First-principles data

La2TaIr3Si4 in P-4m2, tetragonal, tungsten replacing tantalum (W_{Ta}), 1 in 4
functional: r²SCAN
lattice constant a: 4.180 Å
lattice constant c: 10.43 Å
mean distance from the doped site to its 4 nearest neighbours: 2.506 Å
change in volume per atom: -0.396 %

Ag2SnTiS4 in Pmn21, (110) surface, 10.5 Å film
functional: PET-OMat-S (machine-learned potential)
surface energy: 0.09 J/m²

Pd2AgS3 in P-3m1, trigonal, tellurium replacing sulfur (Te_{S}), 1 in 18
functional: HSE06
calculated widest gap near the Fermi level: 0.421 eV
calculated gap between filled and empty levels: 0.421 eV

Hf3TiS4Se4, phosphorus replacing sulfur (P_{S}) (site 4 of 4) in a sheet, 1 in 12
functional: r²SCAN
remark: doubtful
work function: 6.25 eV

Zr2TiSn2Se10 in P3m1, trigonal, neutral tin-site vacancy (V_{Sn}) (site 2 of 2), 45-atom cell
functional: r2SCAN+D3(BJ)
mean outward shift of the defect site's first shell of neighbours: -0.266 Å
largest shift of a host atom: 1.997 Å

MgV2Cl6 in C2/m, monoclinic, sheet, 2 layers
functional: SCAN+rVV10
remark: not the ground state
net moment: 0.67 μB per atom

LaYSeS in R3m, rhombohedral, indium replacing yttrium (In_{Y}), 1 in 7
functional: GGA-PBEsol
substitution energy: 3.41 eV

Ti12ZnGa3 in P4/mmm
functional: BEEF-vdW
density of states within about 0.4 eV of the Fermi level: 1.171 states/eV per atom

Ba2IrAgC in P4/mmm, neutral C vacancy, 30-atom cell, from the pure elements
functional: PET-OMat-S (machine-learned potential)
defect formation energy: 0.81 eV

ordered MgS0.5Te0.5 in I-42d, tetragonal
functional: PBEsol+D3
bulk modulus: 47 GPa

Tl5AgO2S in P4/mmm, tetragonal
functional: HSE06
remark: doubtful: it includes the strain energy of another functional's geometry
energy of formation: -0.17 eV per atom

Zr2Nb2C3(11-20) surface in R-3m, rhombohedral, 8.0 Å film
functional: GGA-PBEsol
density of states within about 0.2 eV of the Fermi level: 0.640 states/eV per atom

orthorhombic MnCoSi in Pnma
functional: GAM
spin polarisation near the Fermi level: -37.60 %
largest spin moment on one atom: 3.286 μB
measured: ordered moment = 2.6 μB (for Mn, 4.2 K, neutron diffraction)

ordered Sr0.5Ca0.5Ag in P4/mmm, tetragonal, scandium replacing strontium (Sc_{Sr}), 1 in 8
functional: r²SCAN
density of states within about 0.4 eV of the Fermi level: 0.660 states/eV per atom

Ba2SrSeO6(110) surface in Fm-3m, cubic, 5.9 Å film
functional: GGA-PBEsol
surface energy: 1.00 J/m²

Fe4PtNi, (110) film, about 8 Å thick (on the ordered crystal's own axes), with Co for the outermost Fe
functional: PBEsol+DMFT
largest lasting moment of a d shell in the paramagnet: 2.281 μB
largest instantaneous moment of a d shell: 2.628 μB

V2MoAu in P4/mmm, tetragonal, zinc replacing gold (Zn_{Au}), 1 in 8
functional: WC
density of states within about 0.4 eV of the Fermi level: 1.054 states/eV per atom

LaCu2Zn4 in I4/mmm, (101) surface, 12.1 Å film
functional: HSE06
work function: 4.42 eV

Li3NbO4 in Pmn21
functional: r²SCAN
energy of formation: -2.67 eV per atom

SrLaAg2Ge2(11-20) surface in P-3m1, trigonal, 4.5 Å film
functional: r²SCAN
remark: doubtful
density of states within about 0.2 eV of the Fermi level: 0.767 states/eV per atom

Sr2MgIr4Ge3 in P-4m2, tetragonal
functional: LDA
density of states within about 0.4 eV of the Fermi level: 0.379 states/eV per atom

ordered Cu3In0.5Ga0.5 in P-6m2, hexagonal
functional: GGA-PBEsol
density of states within about 0.4 eV of the Fermi level: 0.300 states/eV per atom

Fe2NiGa in I4/mmm, Si substituting for Ga, 1 in 9
functional: r²SCAN
remark: doubtful: it includes the strain energy of another functional's geometry
substitution energy: -0.54 eV

KSnH(010) surface in P21/m, monoclinic, 6.9 Å film
functional: r²SCAN
distance between the film's outermost nuclei: 4.610 Å
shortest distance between two atoms: 1.794 Å